Simulation summary

When Zr6CoSn2 (P-62m) is measured, a = 7.973, c = 3.45 Å (polycrystal, powder X-ray diffraction). Within r2SCAN, Zr6CoSn2 in P-62m is found to have an a of 7.973 angstrom and a unit-cell edge length c of 3.501 angstrom.

A neutral Ru_Cu center (site 8 of 8) in intermetallic RuNiCu8Al2 in P3m1, no. 156 (36-atom simulation cell, with respect to the elemental phases) was studied in optB88-vdW (remark: doubtful: it includes the strain energy of another functional's geometry), where its formation energy equals 0.07 eV.

nickel arsenide (Ni5As) in C2/m, no. 12 was studied in PBEsol, where its incompressibility equals 205 GPa.

Within WC, strontium iron cobalt oxide (Sr3Fe2CoO9) in P-3m1, no. 164 is found to have a density of states within about 0.4 eV of the Fermi energy of 0.336 states/eV per atom, an electron spin polarization in an energy window around EF of -50.41 % and a maximum local spin moment of 2.712 μB.

Within r2SCAN, the (100) surface plane of β-PtO2 in Pnnm, no. 58 (slab thickness = 13.4 Å) is found to have an E_surf of 1.96 J m-2.

An As_N center in ZnAlNO in Pca2_1, no. 29 (1 out of 8) was studied in MS-B86bl, where its theoretical largest spacing between adjacent energy levels near the Fermi level equals 1.689 eV and its theoretical E_LUMO − E_HOMO equals 1.689 eV.

Within EV93, a neutral V_Ti center in TiMo2SiC4 in P3m1, no. 156 (supercell size: 32 atoms) is found to have a density of states within about 0.4 eV of the Fermi energy of 0.320 states/eV per atom.

As measured, Co (P63/mmc) has a work function of 5 eV (UPS). The (11-20) surface plane of Co in P6/mmm, no. 191 (slab thickness = 9.7 Å) was studied in PBEsol, where its vacuum work function equals 5.07 eV.

HgZn4S3Se2 in Imm2, no. 44 was studied in LDA, where its CBM effective mass equals 0.10 m0.

The (101) surface plane of intermetallic W3RuIr2 in P4/mmm, no. 123 (slab thickness = 8.0 Å) was studied in HSE06, where its theoretical bandgap equals 0.00 eV.

zinc copper chromium selenide (ZnCuCr4Se8) in F-43m, no. 216 was studied in PBEsol, where its formation energy equals -0.50 eV per atom.

A neutral V_O center (site 4 of 4) in kaliochalcite (KH3Cu2S2O10) (supercell size: 36 atoms) was studied in r²SCAN+D4, where its theoretical largest spacing between adjacent energy levels near the Fermi level equals 3.071 eV and its theoretical E_LUMO − E_HOMO equals 0.676 eV.

Within r2SCAN, InGa2AlP2N2 in P2 is found to have a cell volume per atom of 16.4 Å³ per atom.

When Bi2Se3 (R-3m) is measured, the volume is 28.38 Å³/atom (diffraction). Bi2Se3 in Cm was studied in r²SCAN+D3(BJ), where its cell volume per atom equals 29.3 Å³ per atom.

The (001) surface of Ti2Ru in Cmcm (11.0 Å film) was studied in r2SCAN, where its E_surf equals 2.38 J m-2.

Within HISS, the (010) surface of K2HOBr in P21/m (4.2 Å film) (remark: doubtful: it includes the strain energy of another functional's geometry) is found to have an E_surf of 0.22 J m-2.